Calculated properties

| Compound | Symmetry | Method | Result | expt. |
|---|---|---|---|---|
| RaCa6O(PO4)4 | R-3m | hybrid DFT (HSE06) | theoretical smallest direct band-gap energy Eg,dir 6.05 eV; theoretical band gap with SOC 6.04 eV; theoretical direct band gap with SOC 6.04 eV | - |
| Ba3Sc2AmO9 | P-3m1 | hybrid DFT (HSE06) | theoretical smallest direct band-gap energy Eg,dir 1.71 eV | - |
| CsSF5 | P21/m | DFT (r2SCAN) | theoretical smallest direct band-gap energy Eg,dir 5.56 eV | - |
| Sr3Ca3TiS8 | R-3m | hybrid DFT (HSE06) | theoretical smallest direct band-gap energy Eg,dir 2.56 eV; theoretical band gap with SOC 2.53 eV | - |
| RhPSe | P21/c | hybrid DFT (HSE06) | theoretical smallest direct band-gap energy Eg,dir 1.54 eV; theoretical band gap with SOC 0.92 eV | - |
| FeGa2TeO8 | Cmmm | hybrid DFT (HSE06) | theoretical smallest direct band-gap energy Eg,dir 0.75 eV | - |
| C10H14N3O8P | P-1 | r²SCAN+rVV10 | theoretical smallest direct band-gap energy Eg,dir 2.28 eV | - |
| MgIn2VF6 | Fm-3m | hybrid DFT (HSE06) | theoretical smallest direct band-gap energy Eg,dir 2.61 eV | - |
| Na5TlBr6 | C2/m | hybrid DFT (HSE06) | theoretical smallest direct band-gap energy Eg,dir 4.69 eV; theoretical band gap with SOC 4.44 eV; theoretical direct band gap with SOC 4.46 eV | - |
| Ag2Cu2NpS4 | C2/m | hybrid DFT (HSE06) | theoretical smallest direct band-gap energy Eg,dir 1.49 eV | - |
| CuInSeS | I212121 | hybrid DFT (HSE06) | theoretical smallest direct band-gap energy Eg,dir 0.98 eV; theoretical band gap with SOC 0.94 eV; theoretical direct band gap with SOC 0.94 eV | CuInSeS (I-42d): band gap 1.25 eV (powder, diffuse reflectance) |
| Tl3AgPu2O9 | P-3m1 | r²SCAN+U | theoretical smallest direct band-gap energy Eg,dir 1.31 eV; theoretical band gap with SOC 0.98 eV | - |